ZnCdHg2Te4 (space group P-42m) | Stillinger-Weber (force field) | Voigt–Reuss–Hill shear modulus: 17.30 GPa | VRH Young's modulus: 46.01 GPa | maximum phonon frequency at Γ (simulation cell): 248.9 cm⁻¹ | enthalpy of mixing ΔH_mix from the P-43m end members ZnHg3Te4 and ZnCd3Te4: -0.065 meV/atom | Hill-averaged Poisson ratio: 0.330 | longitudinal sound speed in the polycrystalline material: 3.123 km s⁻¹
Cu2Sb-type manganese aluminum germanide (space group P4/nmm), titanium substitutional on manganese, 1/8 substitution | DFT-LDA | density of electronic states g(E) within roughly 0.4 eV on either side of the Fermi level: 0.415 states/eV per atom | spin polarization P close to the Fermi level: 14.33 % | total spin magnetic moment of the cell: 16 μ_B | maximum local spin moment: 2.568 μ_B
Cu2GaAlO4 (space group Pmma) | evGW0@r2SCAN | calculated widest DOS gap near the Fermi level E_F: 2.969 eV | calculated highest occupied to lowest unoccupied eigenvalue gap: 2.969 eV; vs expt.: CuAl0.5Ga0.5O2 (alloy, R-3m): band gap = 2.84 eV (optical absorption)
Li2MoOF5 (space group Cm) | BLYP | maximum local spin moment: 0.878 μ_B
ScPdP(10-10) slab (space group P-62m), 17.0 Å thick film | r2SCAN meta-GGA | E_surf: 1.8 J/m²
Ti2TaGe2 (space group P4/mbm), (100) surface, 10.2 Å film | HSE06 hybrid DFT (remark: doubtful: it includes the strain energy of another functional's geometry) | E_surf: 2.6 J/m²
Mo2S2SeTe (space group Cm), ultrathin sheet, thickness of 2 layers | HSE06+D3 (remark: doubtful) | ionization potential (IP): 6.0 eV
LaAgSeTe (space group R-3m), neutral silver vacancy, simulation box of 32 atoms | DFT-LDA | calculated widest DOS gap near the Fermi level E_F: 1.352 eV | calculated highest occupied to lowest unoccupied eigenvalue gap: 0.000 eV
ZrAuInSn (space group Pmmm), neutral gold vacancy, 32-atom host supercell, chemical potentials taken from the elemental phases | DFT (PBEsol) | formation energy: 1.1 eV
Zr3RuRh2 (space group P-3m1) | r2SCAN meta-GGA | length of lattice vector a: 4.634 Å | unit cell dimension c: 5.655 Å | ρ_calc: 9.166 g/cm^3 | avg. NN distance r_NN: 2.827 Å | separation of the closest pair of atoms: 2.827 Å
GdNbO4 (space group C2/c), (010) surface, 16.5 Å film | DFT (PBEsol) | calculated band gap E_g: 2.7 eV; vs expt.: GdNbO4 (C2/c): optical gap = 4.93 eV (from a fit that allows for excitons, at an unstated temperature, by diffuse reflectance, on a powder)
Li4Sr3Si2N6 (space group C2/m), neutral silicon vacancy, simulation box of 45 atoms | PBEsol+D3 (remark: doubtful: the moment doesn't fit the electron count, so bands are partly filled on this k-mesh) | total spin magnetic moment of the cell: 3.541 μ_B | maximum local spin moment: 0.784 μ_B
Ru2Ni2Cu (space group P-3m1) | DFT (PBEsol) | density of electronic states g(E) within roughly 0.4 eV on either side of the Fermi level: 1.111 states/eV per atom
MgCdSSe (space group Pm) | DFT-LDA | calculated widest DOS gap near the Fermi level E_F: 1.226 eV | calculated highest occupied to lowest unoccupied eigenvalue gap: 1.226 eV
MgZnSiO4 (space group Cm) | WC | m_e*: 0.35 m₀
ordered HfSe0.5Te1.5 (space group Pm), ultrathin sheet, thickness of 3 layers | rVV10 | density of electronic states g(E) within roughly 0.2 eV on either side of the Fermi level: 0.191 states/eV per atom
Pt2Au(110) slab (space group I4/mmm), 5.9 Å thick film | r2SCAN+SOC | density of electronic states g(E) within roughly 0.2 eV on either side of the Fermi level: 1.147 states/eV per atom
Sc3Pt4In(10-10) slab (space group R-3m), 6.6 Å thick film | r2SCAN+SOC (remark: doubtful: it includes the strain energy of another functional's geometry) | E_surf: 1.4 J/m²
InGa4Al3N8 (space group P3m1), neutral In-on-Ga antisite (site 1 of 4), 48-atom cell | HLE17 | calculated widest DOS gap near the Fermi level E_F: 1.372 eV | calculated highest occupied to lowest unoccupied eigenvalue gap: 1.372 eV
MoIr2Co (space group Amm2) | HSE06 hybrid DFT | density of electronic states g(E) within roughly 0.4 eV on either side of the Fermi level: 0.391 states/eV per atom | spin polarization P close to the Fermi level: 22.48 % | maximum local spin moment: 2.070 μ_B
HgZnSeTe (space group Pmn2_1) | DFT (PBEsol) | density of electronic states g(E) within roughly 0.2 eV on either side of the Fermi level: 0.019 states/eV per atom
YInSeS2 (space group Cm) | r2SCAN+D3(BJ) | atomic volume: 26 Å3/atom
ordered Sc0.75Ga0.25N (space group Cmmm), neutral scandium antisite on the gallium site, 32-atom host supercell, chemical potentials taken from the elemental phases | TM (remark: doubtful: it includes the strain energy of another functional's geometry) | formation energy: -3.9 eV
PbB2Se4 (space group I422), (100) surface, 3.7 Å film | HSE06+BSE | binding energy of the lowest zero-momentum exciton: 0.780 eV | energy of the first bright exciton: 0.929 eV
Li6NCl3 (space group P-3m1), selenium substitutional on chlorine (site 1 of 2), 1/12 substitution | MS2 (remark: doubtful: the moment doesn't fit the electron count, so bands are partly filled on this k-mesh) | total spin magnetic moment of the cell: 0.778 μ_B | maximum local spin moment: 0.074 μ_B
RuAsTe (space group P21/c) | PET-MAD-S 1.6 (machine-learned potential) | atomic volume: 20 Å3/atom
Mg4IrPdIn2 (space group P-6m2), (11-20) surface, 9.2 Å film | MACE-MPA-0 (machine-learned potential) | E_surf: 0.8 J/m²
hexagonal hafnium diboride, zirconium substitutional on hafnium, 1/8 substitution | HSE06 hybrid DFT | density of electronic states g(E) within roughly 0.4 eV on either side of the Fermi level: 0.087 states/eV per atom
Zn3S2Se(10-10) slab (space group P31m), 5.8 Å thick film | HSE06 hybrid DFT | E_vac − E_CBM: 3.2 eV
Y3Au2Ge4(010) slab (space group C2/m), 4.4 Å thick film | r2SCAN meta-GGA | E_surf: 1.0 J/m²
MoSi2-type Au2Al (space group I4/mmm), Mn substituting for Al, 1 in 9 | MACE-MPA-0 (machine-learned potential) | substitution energy E_sub: 0.6 eV
2H-molybdenum(IV) sulfide, lithium substitutional on molybdenum, 1/8 substitution | PBEsol+SOC (remark: doubtful) | total spin magnetic moment of the cell: 0.313 μ_B | maximum local spin moment: 0.072 μ_B | maximum magnitude of the site-projected orbital moment: 0.017 μ_B